Computed values

- Ge2Si9C [P3m1], -0.8% biaxial strain in the (0001) plane: DFT (PBEsol) lattice constant a 3.720 Å, lattice constant c 18.73 Å, density 3.032 g/cm³, mean distance to the nearest neighbour 2.243 Å, shortest distance from Si to its first shell of neighbours 1.921 Å, longest distance from Si to its first shell of neighbours 2.423 Å
- MoIr3 [P63/mmc]: DFT (PBE) (remark: doubtful) density of states within about 0.2 eV of the Fermi level 0.691 states/eV per atom
- HfNbSn2S8 [Cm], +1% biaxial strain in the (100) plane: vdW-DF-cx density of states within about 0.4 eV of the Fermi level 0.232 states/eV per atom
- ordered Cd0.5Hg0.5S0.5Se0.5 [No. 156], +0.75% uniaxial strain along [11-20]: DFT-LDA energy relative to the unstrained cell 0.171 meV/atom, uniaxial stress, positive in tension 0.298 GPa
- LiAgF2 [No. 194]: SevenNet-0 (machine-learned potential) formation energy -1.92 eV per atom
- 4H-germanium: Tersoff (force field) volume 22.6 Å³ per atom [lab value: Ge (Fd-3m): volume 22.64 Å³/atom (298 K, diffraction)]
- Mo3CrN4 [No. 12], at 15 GPa: DFT (r2SCAN) net magnetic moment 0.00 μB per atom
- ordered Ga0.75Al0.25P0.5As0.5 [No. 38]: HSE06@PBE theoretical smallest direct gap 1.804 eV
- MgSn2Cd2S5 [No. 44], +1.6% biaxial strain in the (010) plane: DFT (PBEsol) lattice constant a 3.935 Å, lattice constant b 5.484 Å, lattice constant c 19.81 Å, density 5.025 g/cm³, mean distance to the nearest neighbour 2.717 Å, shortest distance from S to its first shell of neighbours 2.616 Å
- Cs2VPbI6 [No. 225]: hybrid DFT (HSE06) largest spin moment on one atom 2.657 μB
- YNbSe2Te2 [No. 187]: DFT (r2SCAN) density of states within about 0.2 eV of the Fermi level 0.890 states/eV per atom
- Pb2Sb2Te5 [No. 8]: DFT (PBEsol) formation energy -0.17 eV per atom
- rock-salt cadmium monosulfide: DFT (PBEsol) volume 19.7 Å³ per atom [lab value: CdS (F-43m): volume 24.81 Å³/atom (diffraction)]
- Hf2ZrTiN4 [Cm], +3% biaxial strain in the (001) plane: rSCAN density of states within about 0.2 eV of the Fermi level 0.360 states/eV per atom
- alpha-quartz germanium(IV) oxide [No. 152]: PET-OMat-S (machine-learned potential) energy relative to the P3221 structure -0.77 meV/atom
- TaPt2S6 [C2/m]: rev-vdW-DF2 volume 19.3 Å³ per atom
- ordered Hf0.5Ti1.5N [No. 38], +1% uniaxial strain along [010]: DFT (PBEsol) density of states within about 0.2 eV of the Fermi level 0.476 states/eV per atom, energy relative to the unstrained cell 1.291 meV/atom, uniaxial stress, positive in tension 3.453 GPa
- ordered Rb1.5K1.5AgO [No. 47]: MACE-MPA-0 (machine-learned potential) formation energy -0.60 eV per atom
- YScAl2O6 [No. 164], on the lattice of YLuAl2O6: DFT (PBEsol) lowest optical phonon at the zone centre (negative if imaginary) 118.5 cm⁻¹
- tetragonal lead(II) titanate [No. 99]: HSEsol theoretical smallest direct gap 3.520 eV
- ordered Ga0.75Al0.25As [No. 160], +2% uniaxial strain along [1-100]: GFN1-xTB (tight binding) volume 23.7 Å³ per atom
- ThRu2Ga2 [No. 139]: MS2 formation energy -0.52 eV per atom
- ordered Sc0.6In0.4N [No. 139], +1.5% biaxial strain in the (001) plane, other dimensions held: hybrid DFT (HSE06) (remark: doubtful: the k-points may have missed a band edge, or a crossing of bands) theoretical band gap 1.46 eV
- Sr2HfNbO6 [No. 123]: SevenNet-l3i5 (machine-learned potential) volume 14.0 Å³ per atom